Computed values

Formula  Symmetry  Case  Functional  Remark  Result  experiment
ZrSnS4  -  sheet  LAK  -  theoretical bandgap 0.93 eV  -
monoclinic ordered Hf₀.₅Zr₀.₅S₂  P2₁/m  (010) slab, 5.6 Å thin film  PBEsol  -  γ_surf 1.09 J m⁻²  -
tetragonal K₄Mg₄SbAs₃  I4mm  -  LDA  -  enthalpy of mixing ΔH_mix from the P4/nmm end members KMgAs and KMgSb 9.404 meV/atom  -
fcc Sr  -  (001) slab, 18.0 Å thin film  HSE06  -  work function φ 2.58 eV  Sr (Fm-3m): work function = 2.7 eV (photoelectric, photocathode table)
hexagonal InS  P6₃/mmc  sheet, 2 layers thick  LDA  -  harmonic mean of the directional hole effective masses 3.614 m_0  -
monoclinic PdSeS  P2₁/c  (010) slab, 5.8 Å thin film  PBEsol  -  theoretical bandgap 0.53 eV  bulk PdSeS (alloy, Pbca): band gap = 0.65 eV
Hf9Ta3In10  C2/m  -  r2SCAN  doubtful: it includes the strain energy of another functional's geometry  enthalpy of formation -0.14 eV/atom  -
NbAl  P-6m2  -  PBEsol  -  DOS within ~0.2 eV of E_F 0.682 states/eV per atom; mean Fermi speed 4.759 10⁵ m/s  -